First-principles data

## W25Mo3GeAs (space group P4mm)
DFT (r2SCAN) results
bulk modulus: 289 GPa

## SrBi4ZnO12 (space group P21/m)
r2SCAN+rVV10 results
bulk modulus: 79 GPa

## LaBi3S6 (space group P21/m)
r2SCAN+rVV10 results
bulk modulus: 47 GPa

## AlP (space group P2/m)
DFT (r2SCAN) results
bulk modulus: 89 GPa
experiment: AlP (F-43m): bulk modulus = 95 GPa

## La2BeB7 (space group P4bm)
DFT (r2SCAN) results
bulk modulus: 151 GPa

## PaPt2In (space group P63/mmc)
DFT (r2SCAN) results
bulk modulus: 166 GPa

## Mg5Tl2In12Si5As4P20 (space group I-42m)
DFT (r2SCAN) results
bulk modulus: 67 GPa

## ScPd7 (space group I4/mmm)
DFT (r2SCAN) results
bulk modulus: 171 GPa

## Cu(NH3)2Br (space group C2/c)
r2SCAN+rVV10 results
bulk modulus: 16 GPa

## Ga3CrO6 (space group P21/m)
r2SCAN+U results
bulk modulus: 183 GPa

## CdGeAs2 (space group Pmc21)
DFT (r2SCAN) results
bulk modulus: 59 GPa
experiment: CdGeAs2 (I-42d): bulk modulus = 69.7 GPa

## Be2Si2C3 (space group I-4m2)
DFT (r2SCAN) results
bulk modulus: 221 GPa

## CuBe2AlS4 (space group Pc)
DFT (r2SCAN) results
bulk modulus: 93 GPa

## Tm4Rh7Ge6 (space group Im-3m)
DFT (r2SCAN) results
bulk modulus: 154 GPa

## Ba4Al5SiAsO12 (space group I-4)
DFT (r2SCAN) results
bulk modulus: 94 GPa

## NaBaLaWO6 (space group P21)
r2SCAN+U results
bulk modulus: 91 GPa

## Ca2Mg3AgAs4 (space group P-3m1)
DFT (r2SCAN) results
bulk modulus: 55 GPa

## CaIrO3 (space group P21/m)
DFT (r2SCAN) results
bulk modulus: 175 GPa
experiment: CaIrO3 (Cmcm): bulk modulus = 180.2 GPa (powder, in situ x-ray diffraction under pressure)

## RbZn4As3 (space group P4/mmm)
r2SCAN+rVV10 results
bulk modulus: 41 GPa

## Co2FeAl (space group Fm-3m)
DFT (r2SCAN) results
bulk modulus: 204 GPa

## BaAlSi (space group P63/mmc)
DFT (r2SCAN) results
bulk modulus: 52 GPa

## GdBiO3 (space group P21/m)
DFT (r2SCAN) results
bulk modulus: 70 GPa

## Ti(CO3)2 (space group P21/c)
DFT (r2SCAN) results
bulk modulus: 29 GPa

## ordered Ba0.75Sr0.25O2 (space group Cmmm)
r2SCAN+rVV10 results
bulk modulus: 83 GPa